Simulation summary

trigonal C₃HfNbTa in P3m1
functional: TPSS
DOS near E_F (about ±0.2 eV): 0.285 states/eV per atom

tetragonal AlBN₂ in P4̄m2, at 2.5 GPa
functional: DFT (LDA)
volume per atom: 7.8 Å³ per atom

hexagonal yttrium nitride in P6₃/mmc
functional: SCAN
computed minimum direct band gap: 1.374 eV
expt.: YN (Fm-3m): smallest direct gap = 1.45 eV (powder, optical absorption edge)

In2Ga2N3As in Pmm2, +3.6% biaxial strain in the (010) plane
functional: GFN1-xTB (tight binding)
volume per atom: 17.7 Å³ per atom

monoclinic InLaSSe in Pm
functional: DFT-PBEsol
remark: doubtful: the gap is so narrow that the bands may be crossed or inverted
computed minimum direct band gap: 0.769 eV

Hf3TaPd2Si4 in Cm
functional: optB88-vdW
DOS near E_F (about ±0.4 eV): 0.488 states/eV per atom

tetragonal FeIr₂Ni in I4̄m2
functional: PET-OMat-S (machine-learned potential)
compression modulus: 186 GPa

tetragonal BrCs₄IO in I4mm
functional: DFT (r2SCAN)
remark: without LO-TO splitting
top zone-centre optical mode: 206 cm^-1